Calculated properties

At the r²SCAN level, orthorhombic B3AsO6 (P212121) shows a net spin moment of 0.00 μB per atom. According to r²SCAN, the (001) orthorhombic Ti2O3F2 surface (Cmmm) has an E_surf of 0.55 J/m2. At the r²SCAN level, orthorhombic Mn2GaO6 (Pnma) shows a ρ_calc of 5.01 g cm⁻³, a decomposition energy ΔE_d (compound minus competing phases) of 144 meV/atom, a cohesive energy E_c of 4.70 eV per atom and a DOS at the Fermi level of 0.43 per eV per atom. At the r²SCAN level, monoclinic SrTh2Zr6N9 (C2/m) shows a ρ_calc of 8.34 g cm⁻³, a decomposition energy ΔE_d (compound minus competing phases) of 56 meV/atom, a cohesive energy E_c of 6.83 eV per atom and a DOS at the Fermi level of 0.31 per eV per atom. According to GGA-PBEsol, the (061) orthorhombic HfCd surface (Cmcm) has an E_surf of 1.38 J/m2. At the r²SCAN level, rhombohedral K2BiNbO6 (R-3) shows a net spin moment of 0.00 μB per atom. At the r²SCAN+U+rVV10 level, monoclinic V2OF8 (Cc) shows a shear modulus of 16 GPa and a Young's modulus (Y) of 39 GPa. At the r²SCAN+rVV10 level, hexagonal MoSe2 (P-6m2) shows an enthalpy of formation of -0.73 eV per atom. When MoSe2 (P63/mmc) is measured, the formation enthalpy is -234.4 kJ/mol (298 K, fluorine combustion calorimetry). According to r²SCAN, against HSE06's band edges, a hydrogen interstitial (H_i) in trigonal Li2PbTe2 (P-3m1) has a position of the defect's donor level below E_CBM of 1.04 eV, an acceptor charge transition level referenced to the VBM of 1.11 eV, a depth ΔE of the deepest defect level from the closer of E_c and E_v of 1.04 eV and a formation energy of H_i⁺ at the VBM relative to H2 gas of 0.93 eV. At the r²SCAN level, the (130) tetragonal LaOs4B4 surface (P42/n) shows a WF of 4.61 eV. At the HSE level, triclinic Ti7Ge16WO48 (P1) shows a theoretical E_g (with SOC) of 1.58 eV, a ρ_calc of 4.36 g cm⁻³ and a decomposition energy ΔE_d (compound minus competing phases) of 46 meV/atom. According to an estimate of Ce³⁺'s light (r²SCAN+U ΔSCF and a learned potential's force constants), trigonal Cs2NaGdH2F4 (P-3m1) has an estimated Ce³⁺ Stokes shift of 0.23 eV and an estimated bandwidth of each component of the Ce³⁺ emission doublet at 300 K of 301 meV. According to r²SCAN, CaGaAlGe (P-3m1) has a ρ_calc of 3.94 g cm⁻³, a decomposition energy ΔE_d (compound minus competing phases) of 17 meV/atom, a cohesive energy E_c of 3.61 eV per atom and a DOS at the Fermi level of 0.17 per eV per atom. According to HSE, orthorhombic Sr2InMoO5N (Cmc21) has a theoretical E_g of 3.16 eV. According to r²SCAN+rVV10, cubic HfGa31Sb32 (P-43m) has an enthalpy of formation of -0.18 eV per atom. At the HSE level, TiSn4O6 (P-421c) shows a theoretical E_g of 1.91 eV. According to r²SCAN, the (221) tetragonal ZrInAl2 surface (P4/mmm) has a WF of 4.08 eV. According to r²SCAN, orthorhombic Ca9In10Si12O48 (F222) has a shear modulus of 64 GPa and a Young's modulus (Y) of 167 GPa. At the r²SCAN level, monoclinic LiAlGeSiN4 (Pc) shows a theoretical minimum vertical gap between the valence and conduction bands of 4.43 eV. At the r²SCAN level, tetragonal Cu4ScIn3Si4S16 (P-4) shows an ε_elec from r2SCAN of 6.20. According to r²SCAN, Al3BC (R3m) has a ρ_calc of 2.83 g cm⁻³, a decomposition energy ΔE_d (compound minus competing phases) of 48 meV/atom and a cohesive energy E_c of 5.07 eV per atom. At the r²SCAN level, monoclinic MgSc2Ga2O7 (Pm) shows an enthalpy of formation of -2.96 eV per atom. According to r²SCAN, the (10-12) hexagonal ErPt2Ga surface (P63/mmc) has an E_surf of 1.42 J/m2. At the r²SCAN level, the (110) surface of HfW2N4 (Pbcn) shows an E_surf of 2.67 J/m2.